## NbAuAl (P6$_3$/mmc, no. 194)
r²SCAN results
remark: without LO-TO splitting
maximum zone-center phonon frequency (no LO-TO splitting): 328 cm^-1

## Mo$_3$SSe$_5$ (P3m1, no. 156)
r2SCAN+rVV10 results
ΔE$_f$: -0.55 eV/atom

## Ti$_7$GaN$_2$ (Fm-3m, no. 225)
r2SCAN+SOC results
remark: doubtful: it includes the strain energy of another functional's geometry
ΔE$_f$: -0.96 eV/atom

## Sr$_2$IrAgC (P4/mmm, no. 123)
MACE-MPA-0 (machine-learned potential) results
B$_0$: 59 GPa

## TiNb$_2$CN$_2$ (P3m1, no. 156)
HSE results
remark: doubtful: the cells may be in different spin or electronic states, so their differences needn't come from the stated change
electronic density of states near the Fermi level (within about 0.2 eV): 0.321 states/eV per atom

## HfZrV$_{10}$ (C2/m, no. 12)
r²SCAN results
mass density: 7.286 g cm⁻³
nearest-neighbor distance averaged over all atoms: 2.519 Å
unit cell dimension a: 8.987 Å
cell parameter along the b axis: 6.167 Å
unit cell dimension c: 6.792 Å
β (conventional cell): 109.4 degrees

## Zr$_3$NiPdCuAl$_3$ (P-6, no. 174)
vdW-DF-C09 results
average volume per atom: 16.5 Å³ per atom

## Cs$_2$SnPbSb$_2$ (Pm, no. 6)
HSEsol results
energy relative to the composition-weighted average of CsSnSb and CsPbSb in their P3m1 forms: 1.044 meV per atom

## Ta$_7$Cr (Cmmm, no. 65)
GGA-PBEsol results
lowest zone-centre optic mode frequency (negative when imaginary): 90.71 cm^-1

## NaScPb$_2$O$_6$ (R3, no. 146)
SG4 results
remark: doubtful
direction-averaged optical dielectric constant: 6.253
isotropically averaged refractive index n(λ → ∞): 2.501

## ε1-Cu$_3$Ge, biaxial ε$_∥$ = -1.5%, (001) plane
r²SCAN results
electronic density of states near the Fermi level (within about 0.2 eV): 0.269 states/eV per atom
energy difference ΔE with respect to the unstrained lattice: 3.260 meV per atom
average in-plane stress (σ$_{xx}$ + σ$_{yy}$)/2 (tensile > 0): -2.811 GPa

## Zr2Co3Al (R-3m)
GGA-PBEsol results
average volume per atom: 13.9 Å³ per atom

## Ge$_5$SSe$_3$Te (R3m, no. 160), under 6 GPa pressure
r²SCAN results
average volume per atom: 21.1 Å³ per atom

## CrTe$_2$ (Cmcm, no. 63)
LDA results
average volume per atom: 23.6 Å³ per atom

## MgZnGe$_2$As$_4$ (I-4, no. 82)
HSE results
theoretical direct band gap: 1.155 eV

## CuPt-ordered In$_2$AsSb
GGA-PBEsol results
B$_0$: 48 GPa

## chalcopyrite ZnSiP2 (I-42d), at 5 GPa
r²SCAN results
lowest zone-centre optic mode frequency (negative when imaginary): 105.1 cm^-1
direction-averaged optical dielectric constant: 9.473
isotropically averaged refractive index n(λ → ∞): 3.078
experimental value: ZnSiP2 (I-42d) at ambient pressure: electronic permittivity 9.6 (in the basal plane), refractive index 3.31 (at 600 nm, in the basal plane, 300 K)

## KZnAuSe$_2$ (Cmme, no. 67)
PET-OMat-S+D3(BJ) (machine-learned potential) results
average volume per atom: 25.9 Å³ per atom

## CdGaAlSe$_3$Te (P1, no. 1)
GGA-PBEsol results
ΔE$_f$: -0.59 eV/atom

## MgScPt (Cmcm)
BEEF-vdW results
Debye temperature from elastic wave velocities: 274.9 K

## KScS$_2$ (P-3m1, no. 164)
SCAN results
average volume per atom: 23.1 Å³ per atom
experimental value: KScS2 (R-3m): volume 22.76 Å³/atom (292 K, diffraction)

## SrAgLaIn (P4mm, no. 99)
GGA-PBEsol results
B$_0$: 41 GPa

## PbAg$_2$Se$_2$ (P-3m1, no. 164)
GGA-PBEsol results
remark: without LO-TO splitting
maximum zone-center phonon frequency (no LO-TO splitting): 165 cm^-1

## Ta3Nb3C4 (Amm2)
GGA-PBEsol results
polycrystalline P-wave velocity: 6.400 km/s
S-wave velocity of the polycrystalline material: 3.585 km/s
Debye temperature from elastic wave velocities: 521.5 K

## Mg$_4$ZrAg (P4/mmm, no. 123)
TM results
electronic density of states near the Fermi level (within about 0.2 eV): 0.531 states/eV per atom

## GdSnO (P4/nmm, no. 129)
r²SCAN results
electronic density of states near the Fermi level (within about 0.2 eV): 0.201 states/eV per atom
spin polarization near E$_F$: 2.80 %
Voigt–Reuss–Hill shear modulus: 30.36 GPa
E$_{VRH}$: 80.29 GPa
single-crystal elastic constant C11: 118.1 GPa
single-crystal elastic constant C12: 57.68 GPa

## BiTeBr (P63mc)
r2SCAN+D3(BJ) results
lowest zone-centre optic mode frequency (negative when imaginary): 17.96 cm^-1
average κ$_L$ at 300 K: 2.276 W/(m K)
κ$_L$ perpendicular to c at 300 K: 3.088 W/(m K)
orientation-averaged phonon thermal conductivity at 300 K for isotopically pure material: 2.289 W/(m K)
experimental value: BiTeBr (P3m1): thermal conductivity 1.3 W/(m K) (295 K, less the electrons' part, experimental lattice part)

## Mn3PtN (P-4m2)
HSE results
average volume per atom: 13.3 Å³ per atom
experimental value: Mn3PtN (Pm-3m): volume 12.53 Å³/atom (diffraction)

## W$_4$S$_5$Se$_3$ (P3m1, no. 156), under 0.5 GPa pressure
HSE06+D3(BJ) results
average volume per atom: 17.4 Å³ per atom

## CaNi$_3$ZnAl (P2/m, no. 10), uniaxial strain ∥ [100]: -0.5%
PET-OMat-S (machine-learned potential) results
remark: without LO-TO splitting
maximum zone-center phonon frequency (no LO-TO splitting): 363 cm^-1

## MnFe$_2$Pb$_3$ (Cmmm, no. 65)
HSE results
average volume per atom: 22.3 Å³ per atom

## Sr2BiH2 (I4/mmm)
SevenNet-0 (machine-learned potential) results
remark: doubtful: it relaxed to a cell whose proportions differ from the given one's by over 8%
lowest zone-centre optic mode frequency (negative when imaginary): 64.57 cm^-1